| Compound | Symmetry | System | Functional | Volume [Å³/atom] | observed |
|---|---|---|---|---|---|
| Mg2ZnO3 | Immm | at 4 GPa | PET-OMat-S (machine-learned potential) | 9.6 | - |
| Al1 Mo1 Ti4 | P4/mmm | - | PBEsol | 15.9 | - |
| Ni2 Sb1 Sn1 | R-3m | - | MS-PBEl | 17.4 | - |
| As1 Ga1 In1 N1 | Pmc2₁ | - | HISS | 18.2 | - |
| Al5 Cu1 | C2/m | - | PBEsol | 15.2 | - |
| Mg2 O4 Si1 | I-42d | at 1.5 GPa | PET-OMAD-S (machine-learned potential) | 10.9 | Mg2 O4 Si1 (Pnma) at ambient pressure: volume 10.37 Å³/atom (295 K, diffraction) |
| Ca2 O4 Sn1 | Pbam | +1.5% biaxial strain in the (001) plane | HISS | 13.1 | unstrained Ca2 O4 Sn1 (Pbam): volume 13.02 Å³/atom (diffraction) |
| Br1 La1 Li1 N1 | R3m | - | PET-OMAD-S+D3(BJ) (machine-learned potential) | 20.3 | - |
| As | R-3m | - | r2SCAN+D3(BJ) | 29.2 | As (Cmce): volume 22.43 Å³/atom (diffraction) |
| Al1 Hf1 Ir1 Ru1 | F-43m | - | MACE-MPA-0 (machine-learned potential) | 15.5 | - |
| Nb8Ag | I4/mmm | +0.5% biaxial strain in the (001) plane | HSE06 | 17.9 | - |
| ordered CdS₀.₂₅Se₀.₅Te₀.₂₅ | P4mm | - | PET-MAD-S 1.6 (machine-learned potential) | 23.9 | - |